1. Cu3AuAg6 [C2]: PBEsol formation energy 0.06 eV/atom
2. Hg3TeSe2 [Cmc2_1]: r2SCAN formation energy -0.22 eV/atom
3. TiCrAs [P-62m]: MS-B86bl (remark: doubtful: it includes the strain energy of another functional's geometry) formation energy -0.60 eV/atom
4. ZrTi2V [P4/mmm]: RPA@r2SCAN formation energy 0.09 eV/atom
5. BaCaNH [P6_3mc]: HSE06 formation energy -0.49 eV/atom
6. ordered Cs0.5K0.5GeAs [P3m1]: HSE06 (remark: doubtful: it includes the strain energy of another functional's geometry) formation energy -0.31 eV/atom
7. Ca2PtNiO6 [R-3]: PBEsol formation energy -1.61 eV/atom
8. LuNi2Al5 [Immm]: r2SCAN (remark: doubtful: it includes the strain energy of another functional's geometry) formation energy -0.57 eV/atom
9. Mo4IrPt2Ni [Amm2]: MACE-MPA-0 (machine-learned potential) formation energy -0.14 eV/atom
10. WTeO6 [P6/mmm]: r2SCAN formation energy -1.61 eV/atom
11. Mo2V2FeCoGa2 [P-4m2]: PET-OMat-S (machine-learned potential) formation energy 0.02 eV/atom
12. RbSeO4F [P-1]: SevenNet-l3i5 (machine-learned potential) formation energy -0.86 eV/atom
13. ordered In0.4Ga0.4Al0.2Sb [C222_1]: HSE06 formation energy -0.24 eV/atom
14. SrRuAl2 [Cmcm]: PBEsol formation energy -0.32 eV/atom
15. CsNa2PO4 [I-42m]: RPA@r2SCAN (remark: doubtful: it includes the strain energy of another functional's geometry) formation energy -2.38 eV/atom
16. In6MoO12 [R-3]: WC (remark: doubtful: it includes the strain energy of another functional's geometry) formation energy -1.72 eV/atom
17. MgSrCaFeO6 [F-43m]: LDA (remark: doubtful: it includes the strain energy of another functional's geometry) formation energy -2.07 eV/atom
18. InAlO3 [Pm-3m]: MS-PBEl formation energy -1.79 eV/atom
19. Cr3Rh4 [I4/mmm]: PBEsol formation energy -0.03 eV/atom
20. HfNbSe2Te2 [C2/m]: HSE06 (remark: doubtful: it includes the strain energy of another functional's geometry) formation energy -0.96 eV/atom
21. ZnY2Pd3 [P4/mmm]: r2SCAN formation energy -0.77 eV/atom
22. SrPdNiZn5 [Imm2]: AM05 (remark: doubtful: it includes the strain energy of another functional's geometry) formation energy -0.18 eV/atom
23. CuCd2AlTe4 [I-42m]: AM05 formation energy -0.25 eV/atom
24. Cd2SiO4 [Pbam]: SevenNet-l3i5 (machine-learned potential) formation energy -1.63 eV/atom
25. BaSc2HfO6 [P4/mmm]: PBEsol formation energy -2.98 eV/atom
26. RhGa2 [Fm-3m]: rSCAN formation energy -0.51 eV/atom
27. BaSbAs [P2_1/m]: PBEsol formation energy -0.79 eV/atom
28. HgZn5S5Se [P3m1]: PET-MAD-S 1.6 (machine-learned potential) formation energy -0.84 eV/atom
29. Au3Sn [Fm-3m]: LDA formation energy -0.05 eV/atom
30. CaNb2O6 [Pbcn]: MACE-MPA-0 (machine-learned potential) formation energy -2.95 eV/atom [observed: formation enthalpy -3.068 eV/atom (powder, 298.15 K)]
31. C5H6N2O5 [P-1]: PBEsol+D3 (remark: doubtful: it includes the strain energy of another functional's geometry) formation energy -0.85 eV/atom
32. IrCo3Ag [R3m]: SevenNet-l3i5 (machine-learned potential) formation energy 0.19 eV/atom